DFT-LDA gives the (110) facet of Hf3RuPd2 (P4/mmm, #123) (thickness t = 6.8 Å) a work function φ of 3.89 eV. DFT (r2SCAN) predicts that As substituting for O (site 8 of 9) in Ti5O9 (P-1) (1 in 18) has a mean density of states in a window of roughly ±0.4 eV centred on E_F of 0.379 states/eV per atom and a largest local magnetic moment (spin contribution) of 0.409 Bohr magnetons. hybrid DFT (HSE06) gives the (001) facet of HfTa2Nb2C5 (C2/m, #12) (thickness t = 10.0 Å) a calculated VBM–CBM gap of 0.00 eV. r2SCAN+SOC predicts that the (001) facet of B1 InSe (thickness t = 11.6 Å) has a mean density of states in a window of roughly ±0.2 eV centred on E_F of 0.397 states/eV per atom. SCAN+rVV10 predicts that the (10-10) surface of TiNbAl (P63/mmc) (7.9 Å film) has a work function φ of 4.10 eV. PET-MAD-S 1.6 (machine-learned potential) gives RuZn3 (I4/mmm, #139) a volume per atom of 13.4 Å³ per atom. Experiment gives it a volume of 13.80 Å³/atom (293 K, diffraction). hybrid DFT (HSE06) gives a substitutional S impurity at the O site in CaSc2O4 (I4_1/amd, #141) (site fraction 1/16) a lattice parameter a of 6.479 Å, a lattice parameter c of 9.173 Å, an average of the 4 shortest interatomic distances from the doping site of 2.540 Å and a ΔV/V (per-atom volumes) of 2.732 %. DFT (PBEsol) gives a substitutional Ga impurity at the Si site in Ti2RhSi2 (P4/mbm, #127) (site fraction 1/12) a ΔE_sub of 0.95 eV.